Relaxed structures from a DFT study of vanadium (V, which isn't a vacancy) on Nb's site in Nb2O5 (C2/c)

They can include metastable forms and reference structures, such as a clean host or a free molecule. Learned potentials proposed many of the starting structures, and made any amorphous part.

A periodic cell (Nb47O120V), relaxed in r2SCAN with forces of up to 0.16 eV/Å left:
168
Lattice="-12.7944 0 -0.0595 -3.5454 7.3394 -10.813 -3.5454 -7.3394 -10.813" pbc="T T T"
O -17.48 -0.258 -20.929
O -7.295 0.552 -20.269
O -10.217 -0.358 -19.647
O -12.76 0.283 -19.141
O -15.6 -0.281 -18.773
O -11.744 -2.08 -18.261
O -18.132 0.36 -18.312
Nb -9.94 -1.172 -17.588
Nb -6.36 -1.152 -17.604
O -8.158 -0.445 -17.6
Nb -16.359 1.258 -17.638
Nb -12.773 1.274 -17.609
O -14.562 1.986 -17.629
O -17.363 -2.082 -16.972
O -17.358 2.809 -16.966
O -10.969 0.364 -16.933
O -7.085 -2.714 -16.417
O -13.49 -0.276 -16.449
O -7.089 2.154 -16.424
O -9.938 -2.163 -16.057
O -16.342 0.28 -16.096
O -9.937 2.722 -16.056
O -12.461 -2.806 -15.562
O -12.468 2.091 -15.561
O -6.066 -0.362 -15.538
O -8.87 -4.431 -14.891
Nb -10.655 -3.708 -14.893
Nb -7.081 -3.703 -14.895
O -15.269 -1.989 -14.915
Nb -17.054 -1.261 -14.927
Nb -13.484 -1.261 -14.918
O -8.879 0.457 -14.883
Nb -10.665 1.186 -14.884
Nb -7.09 1.178 -14.886
O -15.272 2.906 -14.915
Nb -17.064 3.624 -14.928
Nb -13.49 3.633 -14.906
O -5.276 -2.806 -14.211
O -11.685 -0.361 -14.233
O -5.288 2.082 -14.212
O -11.689 4.541 -14.234
O -14.209 -4.641 -13.704
O -7.803 -2.171 -13.718
O -14.202 0.277 -13.747
O -7.81 2.723 -13.718
O -14.212 5.186 -13.736
O -17.043 -5.173 -13.391
O -10.654 -2.723 -13.357
O -17.047 -0.277 -13.391
O -10.662 2.182 -13.356
O -17.052 4.608 -13.392
O -13.185 -2.098 -12.865
O -13.181 2.816 -12.86
O -6.768 -4.533 -12.839
O -6.777 0.357 -12.836
O -6.779 5.249 -12.84
Nb -11.358 -6.078 -12.202
Nb -7.779 -6.075 -12.182
O -9.573 -5.352 -12.186
Nb -14.167 -3.621 -12.193
Nb -4.97 -3.632 -12.171
O -15.965 -2.937 -12.193
Nb -11.365 -1.187 -12.184
Nb -7.795 -1.187 -12.184
O -9.583 -0.462 -12.18
Nb -14.197 1.265 -12.213
Nb -4.975 1.265 -12.166
O -15.982 1.99 -12.218
Nb -11.384 3.728 -12.188
Nb -7.804 3.711 -12.187
O -9.592 4.44 -12.187
Nb -4.977 6.148 -12.173
Nb -14.211 6.18 -12.21
O -12.402 -4.544 -11.539
O -5.988 -2.088 -11.516
O -12.392 0.36 -11.544
O -5.998 2.809 -11.516
O -12.413 5.277 -11.529
O -14.911 -0.284 -11.052
O -8.508 -2.737 -11.023
O -8.52 2.167 -11.022
O -14.916 4.648 -11.036
O -8.508 7.063 -11.021
O -14.895 -5.233 -10.923
O -11.373 -7.054 -10.664
O -11.378 -2.187 -10.665
O -11.371 2.734 -10.663
O -4.952 -4.621 -10.638
O -4.968 0.276 -10.635
O -4.963 5.179 -10.628
O -13.889 -2.826 -10.167
O -13.889 2.09 -10.172
O -7.451 -5.263 -10.132
O -7.489 -0.365 -10.139
O -7.492 4.533 -10.141
Nb -5.606 -6.174 -9.472
V -14.867 -6.148 -9.537
O -10.292 -4.448 -9.499
Nb -12.091 -3.75 -9.487
Nb -8.498 -3.735 -9.497
O -3.9 -1.996 -9.466
Nb -14.909 -1.271 -9.518
Nb -5.686 -1.269 -9.469
O -10.3 0.458 -9.498
Nb -12.087 1.181 -9.5
Nb -8.511 1.179 -9.49
O -3.903 2.902 -9.474
Nb -14.914 3.634 -9.519
Nb -5.689 3.63 -9.47
O -10.305 5.376 -9.495
Nb -12.095 6.091 -9.497
Nb -8.506 6.081 -9.488
O -13.131 -5.282 -8.874
O -13.105 -0.364 -8.854
O -13.11 4.546 -8.851
O -6.703 -2.812 -8.82
O -6.71 2.086 -8.82
O -2.754 -4.679 -8.321
O -9.223 -2.183 -8.33
O -2.833 0.273 -8.301
O -9.231 2.724 -8.325
O -2.843 5.162 -8.298
O -5.657 -5.176 -7.95
O -12.08 -2.742 -7.965
O -12.077 2.174 -7.972
O -5.679 -0.278 -7.937
O -5.681 4.615 -7.936
O -14.595 -2.096 -7.487
O -14.597 2.807 -7.48
O -8.189 -4.536 -7.447
O -8.202 0.359 -7.446
Nb -2.808 -3.675 -6.814
Nb -6.387 -3.629 -6.776
O -4.6 -2.929 -6.793
Nb -12.798 -1.19 -6.809
Nb -9.222 -1.189 -6.803
O -11.009 -0.467 -6.807
Nb -6.399 1.266 -6.775
Nb -2.825 1.265 -6.768
O -4.612 1.99 -6.772
Nb -12.797 3.716 -6.804
Nb -9.221 3.717 -6.796
O -11.007 4.437 -6.799
O -13.817 0.358 -6.158
O -7.416 -2.087 -6.124
O -7.421 2.81 -6.123
O -9.944 -2.724 -5.628
O -3.548 -0.279 -5.607
O -9.945 2.176 -5.623
O -12.79 -2.168 -5.271
O -12.79 2.726 -5.274
O -6.394 0.28 -5.241
O -8.916 -0.36 -4.752
O -2.521 -2.815 -4.734
O -2.515 2.085 -4.726
O -5.329 -1.992 -4.08
Nb -7.113 -1.267 -4.082
Nb -3.537 -1.276 -4.082
O -11.722 0.457 -4.108
Nb -13.511 1.178 -4.111
Nb -9.936 1.18 -4.098
O -1.739 -0.365 -3.407
O -8.135 2.089 -3.425
O -4.248 0.271 -2.896
O -7.103 -0.277 -2.546
O -9.627 0.364 -2.047
O -12.451 -0.446 -1.425
O -2.427 0.363 -0.695

A periodic cell (Nb47O120V, charge +2), relaxed in r2SCAN:
168
Lattice="-12.7944 0 -0.0595 -3.5454 7.3394 -10.813 -3.5454 -7.3394 -10.813" pbc="T T T"
O -17.485 -0.273 -20.966
O -7.331 0.564 -20.241
O -10.232 -0.376 -19.66
O -12.756 0.292 -19.159
O -15.642 -0.179 -18.864
O -11.747 -2.075 -18.268
O -18.133 0.341 -18.28
O -14.588 1.973 -17.658
Nb -9.948 -1.178 -17.585
Nb -6.373 -1.168 -17.607
O -8.165 -0.457 -17.604
Nb -16.371 1.189 -17.568
Nb -12.801 1.267 -17.624
O -17.363 -2.079 -16.966
O -10.972 0.367 -16.944
O -17.315 2.792 -16.907
O -13.501 -0.269 -16.463
O -7.051 2.099 -16.52
O -7.09 -2.723 -16.418
O -9.913 2.747 -16.077
O -9.937 -2.158 -16.046
O -16.294 0.261 -16.027
O -12.464 -2.789 -15.566
O -12.444 2.096 -15.588
O -6.054 -0.369 -15.529
O -8.886 -4.433 -14.887
Nb -10.665 -3.697 -14.893
Nb -7.098 -3.716 -14.9
O -15.279 -2.008 -14.914
Nb -17.079 -1.298 -14.901
Nb -13.514 -1.263 -14.932
O -8.864 0.472 -14.914
Nb -10.641 1.206 -14.927
Nb -7.07 1.189 -14.925
O -15.214 2.884 -14.886
Nb -16.968 3.599 -14.912
Nb -13.429 3.652 -14.927
O -11.673 4.554 -14.253
O -5.292 -2.835 -14.203
O -11.671 -0.357 -14.242
O -5.276 2.095 -14.237
O -14.184 0.286 -13.761
O -7.792 2.736 -13.773
O -14.21 5.194 -13.78
O -14.207 -4.639 -13.724
O -7.803 -2.167 -13.725
O -17.058 -5.184 -13.384
O -17.062 -0.299 -13.377
O -10.654 2.186 -13.388
O -17.048 4.619 -13.4
O -10.662 -2.717 -13.345
O -13.186 -2.094 -12.882
O -6.779 0.365 -12.86
O -13.162 2.835 -12.875
O -6.779 5.256 -12.869
O -6.786 -4.536 -12.827
Nb -11.339 -1.083 -12.299
O -15.991 2.006 -12.254
Nb -11.379 -6.07 -12.209
Nb -7.808 -6.058 -12.167
O -9.591 -5.337 -12.182
Nb -14.176 -3.605 -12.22
Nb -4.975 -3.645 -12.164
O -15.98 -2.94 -12.209
Nb -7.765 -1.186 -12.196
O -9.574 -0.427 -12.205
Nb -14.203 1.299 -12.24
Nb -4.98 1.267 -12.178
Nb -11.365 3.731 -12.202
Nb -7.794 3.699 -12.221
O -9.577 4.444 -12.213
Nb -14.214 6.165 -12.246
Nb -4.978 6.15 -12.185
O -12.385 0.384 -11.58
O -12.43 -4.541 -11.491
O -6 -2.087 -11.529
O -5.999 2.815 -11.538
O -12.401 5.287 -11.533
O -14.919 -0.243 -11.073
O -8.516 2.169 -11.056
O -14.906 4.647 -11.061
O -14.945 -5.29 -11.015
O -8.532 -2.728 -11.029
O -8.518 7.061 -11.035
O -11.377 -7.058 -10.684
O -11.343 -2.068 -10.662
O -11.354 2.744 -10.676
O -4.959 -4.618 -10.621
O -4.977 0.29 -10.639
O -4.966 5.188 -10.635
O -13.903 -2.776 -10.212
O -7.492 -0.36 -10.151
O -13.88 2.104 -10.194
O -7.49 4.532 -10.161
O -7.477 -5.262 -10.141
V -14.925 -6.232 -9.656
Nb -12.026 -3.493 -9.615
Nb -5.665 -6.171 -9.489
O -10.342 -4.428 -9.51
Nb -8.524 -3.716 -9.502
O -3.9 -1.979 -9.496
Nb -5.693 -1.252 -9.475
Nb -14.931 -1.218 -9.539
O -10.299 0.478 -9.51
Nb -12.088 1.201 -9.506
Nb -8.513 1.196 -9.511
O -3.898 2.907 -9.492
Nb -14.916 3.643 -9.533
Nb -5.687 3.637 -9.479
O -10.301 5.36 -9.477
Nb -12.068 6.066 -9.529
Nb -8.49 6.072 -9.5
O -13.103 -0.35 -8.857
O -13.105 4.561 -8.852
O -6.714 -2.815 -8.848
O -6.706 2.087 -8.834
O -13.519 -5.041 -8.727
O -14.907 -4.637 -8.481
O -9.231 -2.169 -8.344
O -2.837 0.297 -8.311
O -9.226 2.736 -8.34
O -2.845 5.17 -8.318
O -5.685 -5.207 -7.957
O -12.092 -2.705 -7.976
O -12.074 2.184 -7.976
O -5.678 -0.286 -7.933
O -5.688 4.608 -7.939
O -14.605 -2.071 -7.489
O -8.197 0.37 -7.461
O -14.597 2.822 -7.492
O -8.183 -4.525 -7.449
O -4.518 -3.055 -6.945
Nb -6.414 -3.637 -6.813
Nb -12.779 -1.153 -6.802
Nb -9.208 -1.171 -6.816
O -10.996 -0.449 -6.806
Nb -6.403 1.286 -6.79
Nb -2.825 1.294 -6.776
O -4.612 2.002 -6.779
Nb -12.794 3.728 -6.805
Nb -9.226 3.721 -6.807
O -11.012 4.456 -6.805
Nb -2.734 -3.548 -6.596
O -7.388 -2.079 -6.156
O -13.821 0.369 -6.169
O -7.426 2.82 -6.126
O -9.922 -2.721 -5.656
O -3.548 -0.279 -5.621
O -9.947 2.185 -5.632
O -12.806 -2.171 -5.279
O -6.389 0.298 -5.253
O -12.794 2.732 -5.274
O -2.538 -2.823 -4.793
O -8.901 -0.356 -4.765
O -2.524 2.079 -4.733
O -5.317 -1.989 -4.125
Nb -7.1 -1.232 -4.096
O -11.723 0.454 -4.125
Nb -13.503 1.193 -4.117
Nb -9.94 1.186 -4.11
Nb -3.571 -1.18 -4.043
O -1.741 -0.364 -3.423
O -8.141 2.097 -3.422
O -4.287 0.305 -2.926
O -7.085 -0.265 -2.552
O -9.62 0.362 -2.062
O -12.449 -0.446 -1.432
O -2.449 0.363 -0.716

A periodic cell (Nb47O120V, charge +4), relaxed in r2SCAN with forces of up to 0.11 eV/Å left:
168
Lattice="-12.7944 0 -0.0595 -3.5454 7.3394 -10.813 -3.5454 -7.3394 -10.813" pbc="T T T"
O -17.441 -0.286 -21.041
O -7.113 0.67 -19.942
O -10.2 -0.354 -19.64
O -12.74 0.303 -19.146
O -15.792 -0.227 -18.822
O -6.519 1.363 -18.801
O -11.734 -2.067 -18.251
O -18.367 0.426 -18.283
Nb -9.938 -1.194 -17.567
O -8.151 -0.471 -17.559
Nb -16.277 1.3 -17.63
Nb -12.726 1.256 -17.604
O -14.539 2.019 -17.597
Nb -6.494 -1.454 -17.446
O -17.381 -2.066 -16.984
O -17.414 2.804 -17.007
O -10.959 0.37 -16.93
O -13.501 -0.258 -16.473
O -7.179 -2.872 -16.385
O -7.089 2.167 -16.431
O -16.374 0.297 -16.127
O -9.923 -2.164 -16.026
O -9.916 2.747 -16.043
O -12.459 -2.786 -15.553
O -12.424 2.085 -15.558
O -6.088 -0.4 -15.533
Nb -10.682 -3.688 -14.874
O -15.269 -1.967 -14.927
Nb -17.071 -1.27 -14.915
Nb -13.496 -1.232 -14.931
O -8.853 0.461 -14.877
Nb -10.631 1.199 -14.876
Nb -7.069 1.168 -14.886
O -15.206 2.858 -14.88
Nb -16.937 3.599 -14.855
Nb -13.411 3.634 -14.913
O -8.888 -4.46 -14.824
Nb -7.108 -3.821 -14.747
O -5.275 -2.816 -14.191
O -11.66 -0.352 -14.221
O -5.264 2.101 -14.23
O -11.68 4.556 -14.221
O -14.181 0.298 -13.757
O -14.236 5.177 -13.798
O -14.201 -4.612 -13.735
O -7.793 -2.177 -13.705
O -7.786 2.728 -13.729
O -17.044 -5.164 -13.373
O -17.043 -0.263 -13.4
O -10.664 -2.714 -13.334
O -10.637 2.181 -13.34
O -17.011 4.608 -13.348
O -13.17 -2.054 -12.888
O -6.774 -4.532 -12.774
O -6.76 0.367 -12.849
O -13.157 2.829 -12.848
O -6.783 5.285 -12.814
Nb -14.217 6.13 -12.262
Nb -11.382 -6.095 -12.191
Nb -14.133 -3.556 -12.244
O -15.95 -2.904 -12.2
Nb -7.75 -1.179 -12.182
Nb -11.323 -1.111 -12.226
O -9.554 -0.439 -12.168
Nb -14.192 1.282 -12.219
Nb -4.963 1.277 -12.157
O -15.975 2.009 -12.224
Nb -11.36 3.708 -12.166
Nb -7.793 3.701 -12.194
O -9.577 4.441 -12.165
Nb -7.84 -6.044 -12.071
O -9.591 -5.321 -12.117
Nb -4.92 -3.62 -12.144
Nb -4.977 6.152 -12.139
O -12.422 -4.541 -11.542
O -5.989 -2.107 -11.508
O -12.376 0.376 -11.544
O -5.986 2.821 -11.51
O -12.396 5.284 -11.498
O -14.908 -0.266 -11.06
O -14.894 4.627 -11.054
O -14.915 -5.243 -11.048
O -8.524 -2.724 -11.01
O -8.509 2.171 -11.023
O -8.496 7.067 -10.995
O -11.38 -2.141 -10.663
O -11.383 -7.059 -10.642
O -4.868 -4.65 -10.61
O -4.963 0.282 -10.63
O -11.357 2.738 -10.63
O -4.957 5.197 -10.587
O -13.917 -2.827 -10.193
O -13.878 2.08 -10.164
O -7.465 -5.236 -10.074
O -7.478 -0.362 -10.134
O -7.48 4.529 -10.126
V -14.582 -6.141 -9.73
Nb -12.058 -3.617 -9.563
Nb -5.781 -6.064 -9.483
O -10.315 -4.432 -9.472
O -3.906 -2.005 -9.496
Nb -14.935 -1.258 -9.534
Nb -5.684 -1.243 -9.451
O -10.296 0.464 -9.48
Nb -12.086 1.171 -9.485
Nb -8.505 1.19 -9.49
O -3.889 2.891 -9.465
Nb -14.901 3.62 -9.529
Nb -5.669 3.615 -9.455
Nb -12.034 6.026 -9.51
Nb -8.454 6.053 -9.456
Nb -8.56 -3.602 -9.425
O -10.275 5.358 -9.421
O -13.277 -5.22 -8.895
O -13.101 4.538 -8.853
O -6.708 -2.805 -8.811
O -13.106 -0.388 -8.824
O -6.703 2.08 -8.806
O -9.25 -2.127 -8.311
O -2.833 0.258 -8.287
O -9.22 2.734 -8.32
O -2.843 5.144 -8.292
O -12.097 -2.752 -7.964
O -5.654 -5.187 -7.918
O -5.674 -0.283 -7.908
O -12.081 2.162 -7.95
O -5.675 4.602 -7.916
O -14.638 -2.161 -7.508
O -14.599 2.798 -7.469
O -8.16 -4.512 -7.425
O -8.203 0.371 -7.424
O -4.546 -2.986 -6.868
Nb -6.41 -3.606 -6.756
Nb -12.796 -1.186 -6.812
O -11.026 -0.464 -6.761
Nb -6.391 1.282 -6.76
Nb -2.814 1.258 -6.762
O -4.601 1.975 -6.752
Nb -12.782 3.698 -6.802
Nb -9.22 3.708 -6.784
O -11.013 4.442 -6.793
Nb -9.223 -1.133 -6.744
Nb -2.789 -3.423 -6.341
O -7.399 -2.066 -6.115
O -13.821 0.333 -6.139
O -7.418 2.821 -6.106
O -9.914 -2.731 -5.637
O -3.54 -0.301 -5.584
O -9.943 2.177 -5.623
O -12.854 -2.223 -5.289
O -12.805 2.727 -5.259
O -6.387 0.292 -5.22
O -8.907 -0.356 -4.742
O -2.529 2.053 -4.679
O -2.564 -2.762 -4.611
O -5.317 -1.982 -4.057
Nb -7.098 -1.238 -4.064
O -11.713 0.444 -4.084
Nb -13.485 1.183 -4.089
Nb -9.938 1.202 -4.081
Nb -3.618 -1.072 -3.935
O -1.74 -0.35 -3.364
O -8.133 2.091 -3.405
O -4.329 0.391 -2.886
O -7.075 -0.265 -2.518
O -9.618 0.345 -2.053
O -12.441 -0.446 -1.354
O -2.424 0.377 -0.67

A periodic cell (Nb47O120V, charge -2, atomic moments summing to 1.9 μB), relaxed in r2SCAN with forces of up to 0.14 eV/Å left:
168
Lattice="-12.7944 0 -0.0595 -3.5454 7.3394 -10.813 -3.5454 -7.3394 -10.813" pbc="T T T"
O -17.406 -0.389 -21.015
O -7.405 0.507 -20.267
O -10.25 -0.378 -19.618
O -12.788 0.271 -19.105
O -15.629 -0.288 -18.757
O -11.761 -2.091 -18.257
O -18.153 0.363 -18.303
Nb -9.961 -1.165 -17.603
Nb -6.38 -1.159 -17.603
O -8.173 -0.45 -17.591
Nb -16.365 1.268 -17.63
Nb -12.791 1.256 -17.567
O -14.577 1.985 -17.589
O -17.377 -2.08 -16.976
O -17.378 2.809 -16.956
O -10.979 0.361 -16.92
O -7.095 -2.719 -16.422
O -13.488 -0.286 -16.387
O -7.106 2.16 -16.414
O -9.954 -2.174 -16.073
O -16.364 0.28 -16.087
O -9.948 2.713 -16.036
O -12.47 -2.832 -15.565
O -6.086 -0.364 -15.538
O -12.477 2.097 -15.531
O -8.869 -4.446 -14.906
Nb -10.654 -3.715 -14.901
Nb -7.089 -3.705 -14.892
O -15.294 -2.003 -14.924
Nb -17.069 -1.262 -14.93
Nb -13.495 -1.313 -14.862
O -8.892 0.455 -14.88
Nb -10.689 1.181 -14.867
Nb -7.109 1.175 -14.878
O -15.287 2.904 -14.893
Nb -17.076 3.623 -14.916
Nb -13.51 3.66 -14.862
O -5.292 -2.809 -14.218
O -11.699 -0.37 -14.235
O -5.298 2.075 -14.207
O -11.669 4.516 -14.223
O -14.184 -4.629 -13.769
O -7.82 -2.177 -13.721
O -14.225 0.258 -13.726
O -7.813 2.726 -13.713
O -14.174 5.164 -13.678
O -17.05 -5.17 -13.393
O -10.64 -2.748 -13.36
O -17.067 -0.286 -13.388
O -17.065 4.602 -13.374
O -10.657 2.155 -13.329
O -13.175 -2.123 -12.853
O -6.776 -4.533 -12.843
O -6.801 0.352 -12.831
O -13.177 2.79 -12.841
O -6.788 5.255 -12.826
Nb -11.361 -6.07 -12.198
Nb -7.794 -6.068 -12.167
O -9.573 -5.342 -12.204
Nb -4.984 -3.621 -12.163
O -15.991 -2.906 -12.218
Nb -11.453 -1.246 -12.184
Nb -7.855 -1.189 -12.183
O -9.629 -0.495 -12.206
Nb -14.209 1.251 -12.2
Nb -4.996 1.251 -12.164
O -16.001 1.973 -12.21
Nb -11.383 3.712 -12.173
Nb -7.808 3.711 -12.175
O -9.59 4.432 -12.179
Nb -4.984 6.151 -12.163
Nb -14.27 -3.788 -12.113
Nb -14.212 6.223 -12.144
O -12.343 -4.522 -11.534
O -6.01 -2.087 -11.512
O -12.411 0.349 -11.524
O -6.007 2.802 -11.513
O -12.39 5.242 -11.545
O -14.853 -5.208 -11.031
O -8.528 -2.732 -11.011
O -14.928 -0.286 -11.035
O -8.529 2.154 -11.024
O -14.936 4.608 -11.047
O -8.518 7.067 -11.015
O -11.339 -7.047 -10.665
O -4.977 -4.61 -10.636
O -11.362 -2.173 -10.627
O -4.982 0.268 -10.63
O -11.37 2.718 -10.641
O -4.973 5.168 -10.626
O -7.5 -5.253 -10.15
O -13.882 -2.81 -10.152
O -13.898 2.076 -10.159
O -7.505 -0.372 -10.141
O -7.503 4.526 -10.136
Nb -5.59 -6.206 -9.47
O -10.298 -4.454 -9.475
Nb -12.093 -3.746 -9.477
Nb -8.508 -3.749 -9.487
O -3.912 -2.001 -9.463
Nb -14.913 -1.286 -9.507
Nb -5.701 -1.287 -9.474
O -10.306 0.446 -9.483
Nb -12.092 1.17 -9.494
Nb -8.521 1.171 -9.487
O -3.917 2.898 -9.464
Nb -14.922 3.623 -9.52
Nb -5.703 3.628 -9.464
O -10.322 5.386 -9.517
Nb -12.162 6.118 -9.509
Nb -8.546 6.078 -9.48
V -14.863 -6.116 -9.41
O -13.093 -5.262 -8.836
O -6.721 -2.817 -8.815
O -13.114 -0.37 -8.84
O -6.718 2.074 -8.824
O -13.12 4.521 -8.84
O -2.821 -4.608 -8.318
O -9.238 -2.178 -8.314
O -2.843 0.273 -8.296
O -9.239 2.727 -8.34
O -2.852 5.167 -8.304
O -12.09 2.159 -7.959
O -5.687 -5.176 -7.929
O -12.085 -2.739 -7.945
O -5.692 -0.287 -7.946
O -5.686 4.598 -7.926
O -14.607 -2.083 -7.473
O -14.613 2.804 -7.469
O -8.23 -4.545 -7.431
O -8.211 0.357 -7.446
Nb -6.392 -3.672 -6.779
Nb -2.837 -3.655 -6.794
O -4.629 -2.91 -6.769
Nb -12.798 -1.199 -6.799
Nb -9.218 -1.201 -6.783
O -11.016 -0.472 -6.791
Nb -6.406 1.254 -6.778
Nb -2.832 1.256 -6.762
O -4.62 1.981 -6.775
Nb -12.809 3.717 -6.813
Nb -9.234 3.701 -6.796
O -11.018 4.431 -6.799
O -7.432 -2.104 -6.121
O -13.827 0.354 -6.15
O -7.426 2.799 -6.138
O -9.945 2.147 -5.657
O -9.964 -2.718 -5.6
O -3.558 -0.281 -5.6
O -12.8 -2.171 -5.254
O -12.805 2.723 -5.278
O -6.391 0.269 -5.246
O -2.527 -2.806 -4.7
O -8.913 -0.361 -4.733
O -2.525 2.081 -4.72
O -5.334 -1.992 -4.07
Nb -7.132 -1.273 -4.079
Nb -3.553 -1.27 -4.065
O -11.732 0.45 -4.112
Nb -13.516 1.178 -4.11
Nb -9.952 1.203 -4.091
O -1.741 -0.365 -3.392
O -8.119 2.074 -3.443
O -4.249 0.272 -2.887
O -7.098 -0.286 -2.546
O -9.618 0.37 -2.052
O -12.458 -0.448 -1.433
O -2.441 0.36 -0.683

A periodic cell (Nb47O120V, charge -3, atomic moments summing to 2.8 μB), relaxed in r2SCAN with forces of up to 0.12 eV/Å left:
168
Lattice="-12.7944 0 -0.0595 -3.5454 7.3394 -10.813 -3.5454 -7.3394 -10.813" pbc="T T T"
O -17.39 -0.41 -21.01
O -7.436 0.492 -20.273
O -10.262 -0.387 -19.615
O -12.795 0.266 -19.104
O -15.62 -0.294 -18.746
O -11.766 -2.097 -18.254
O -18.143 0.344 -18.256
Nb -9.969 -1.161 -17.608
Nb -6.391 -1.167 -17.594
O -8.181 -0.451 -17.586
Nb -16.373 1.265 -17.631
Nb -12.797 1.253 -17.563
O -14.579 1.979 -17.583
O -17.375 -2.084 -16.972
O -10.978 0.362 -16.921
O -17.375 2.812 -16.95
O -7.094 -2.725 -16.416
O -13.483 -0.288 -16.383
O -7.108 2.154 -16.408
O -9.962 -2.179 -16.078
O -16.364 0.282 -16.078
O -9.951 2.711 -16.032
O -12.475 -2.84 -15.565
O -6.092 -0.371 -15.529
O -12.48 2.1 -15.527
O -8.87 -4.453 -14.909
Nb -10.653 -3.716 -14.903
Nb -7.091 -3.709 -14.885
O -15.295 -2.007 -14.928
Nb -17.068 -1.259 -14.933
Nb -13.496 -1.322 -14.857
O -8.895 0.454 -14.88
Nb -10.692 1.185 -14.867
Nb -7.112 1.17 -14.872
O -15.29 2.905 -14.886
Nb -17.08 3.624 -14.913
Nb -13.515 3.663 -14.854
O -5.295 -2.808 -14.221
O -11.698 -0.366 -14.244
O -5.299 2.074 -14.206
O -11.668 4.51 -14.22
O -14.184 -4.634 -13.774
O -7.824 -2.182 -13.72
O -14.231 0.254 -13.721
O -7.815 2.727 -13.709
O -14.168 5.164 -13.673
O -17.051 -5.17 -13.394
O -10.633 -2.753 -13.363
O -17.069 -0.287 -13.386
O -17.068 4.603 -13.37
O -10.655 2.152 -13.324
O -13.162 -2.108 -12.87
O -6.782 -4.538 -12.848
O -6.804 0.351 -12.826
O -13.179 2.787 -12.835
O -6.793 5.257 -12.821
Nb -11.364 -6.072 -12.197
Nb -7.804 -6.066 -12.171
O -9.577 -5.338 -12.209
Nb -4.984 -3.609 -12.165
O -16.009 -2.894 -12.215
Nb -11.473 -1.255 -12.189
Nb -7.87 -1.19 -12.182
O -9.633 -0.498 -12.218
Nb -14.213 1.246 -12.194
Nb -5 1.246 -12.165
O -16.005 1.969 -12.205
Nb -11.383 3.709 -12.17
Nb -7.809 3.712 -12.171
O -9.591 4.431 -12.177
Nb -4.984 6.154 -12.161
Nb -14.292 -3.825 -12.083
Nb -14.212 6.225 -12.133
O -12.337 -4.525 -11.533
O -6.017 -2.083 -11.507
O -12.413 0.353 -11.52
O -6.009 2.8 -11.514
O -12.385 5.236 -11.545
O -14.871 -5.208 -11.038
O -8.534 -2.729 -11.01
O -14.924 -0.289 -11.027
O -8.533 2.153 -11.022
O -14.937 4.605 -11.043
O -8.524 7.064 -11.019
O -11.334 -7.05 -10.662
O -4.988 -4.607 -10.639
O -11.367 -2.172 -10.629
O -4.985 0.268 -10.627
O -11.369 2.717 -10.636
O -4.976 5.166 -10.625
O -7.522 -5.253 -10.16
O -13.887 -2.818 -10.155
O -13.9 2.073 -10.154
O -7.512 -0.372 -10.142
O -7.503 4.523 -10.136
Nb -5.596 -6.21 -9.489
O -10.296 -4.459 -9.473
Nb -12.089 -3.753 -9.473
Nb -8.51 -3.75 -9.485
O -3.917 -2.006 -9.465
Nb -14.915 -1.297 -9.5
Nb -5.705 -1.292 -9.479
O -10.306 0.443 -9.482
Nb -12.093 1.166 -9.495
Nb -8.523 1.17 -9.484
O -3.919 2.896 -9.462
Nb -14.923 3.621 -9.514
Nb -5.705 3.628 -9.465
O -10.316 5.374 -9.516
Nb -12.153 6.116 -9.502
Nb -8.547 6.08 -9.479
V -14.863 -6.16 -9.374
O -13.076 -5.263 -8.839
O -6.729 -2.815 -8.818
O -13.112 -0.374 -8.843
O -6.72 2.072 -8.825
O -13.122 4.511 -8.834
O -2.815 -4.635 -8.295
O -9.246 -2.174 -8.31
O -2.845 0.269 -8.295
O -9.243 2.726 -8.342
O -2.852 5.162 -8.302
O -12.093 2.154 -7.958
O -5.697 -5.175 -7.928
O -12.083 -2.738 -7.94
O -5.697 -0.288 -7.95
O -5.687 4.595 -7.925
O -14.605 -2.077 -7.477
O -14.618 2.802 -7.462
O -8.241 -4.546 -7.432
O -8.214 0.358 -7.445
Nb -6.387 -3.69 -6.789
Nb -2.839 -3.662 -6.789
O -4.633 -2.911 -6.773
Nb -12.797 -1.205 -6.801
Nb -9.216 -1.205 -6.776
O -11.016 -0.473 -6.785
Nb -6.407 1.25 -6.78
Nb -2.832 1.25 -6.76
O -4.62 1.978 -6.776
Nb -12.81 3.717 -6.814
Nb -9.238 3.696 -6.795
O -11.02 4.43 -6.797
O -13.829 0.351 -6.152
O -7.437 -2.107 -6.121
O -7.427 2.794 -6.143
O -9.948 2.142 -5.664
O -9.971 -2.717 -5.595
O -3.561 -0.285 -5.599
O -12.807 2.718 -5.28
O -12.801 -2.171 -5.249
O -6.39 0.268 -5.247
O -2.529 -2.804 -4.686
O -8.914 -0.36 -4.726
O -2.529 2.076 -4.718
O -5.339 -1.993 -4.069
Nb -7.141 -1.276 -4.082
Nb -3.56 -1.271 -4.062
O -11.735 0.443 -4.11
Nb -13.517 1.176 -4.11
Nb -9.961 1.215 -4.084
O -1.744 -0.365 -3.39
O -8.116 2.071 -3.446
O -4.256 0.27 -2.891
O -7.102 -0.293 -2.546
O -9.621 0.371 -2.043
O -12.458 -0.444 -1.431
O -2.455 0.357 -0.691
